[MACE-MPA-0 (machine-learned potential)] CsCrP2Se7 (C2), +0.5% uniaxial strain along [100]: mean atomic volume = 31.3 Å3/atom
[PBE+D3(BJ)] WReSSe3 (P3m1), at 2 GPa: mean atomic volume = 18.4 Å3/atom
[PBEsol] ZrCuHg2 (F-43m), +2% biaxial strain in the (001) plane: mean atomic volume = 18.3 Å3/atom; vs experimental value: unstrained ZrCuHg2 (F-43m): volume = 21.07 Å³/atom (diffraction)
[MACE-MPA-0 (machine-learned potential)] PtPdAu6 (P4/mmm), +2.4% biaxial strain in the (001) plane: mean atomic volume = 17.5 Å3/atom
[rigid-ion Morse (force field)] MgSn2O5 (Cmcm), +1% uniaxial strain along [010]: mean atomic volume = 13.1 Å3/atom
[optB88-vdW] Ge3S4Se2 (P-3m1): mean atomic volume = 21.5 Å3/atom
[PBE] ScAuGe (F-43m): mean atomic volume = 20.7 Å3/atom; vs experimental value: ScAuGe (P63mc): volume = 18.34 Å³/atom (diffraction)
[SevenNet-0 (machine-learned potential)] TaNbC2 (R-3m): mean atomic volume = 11.3 Å3/atom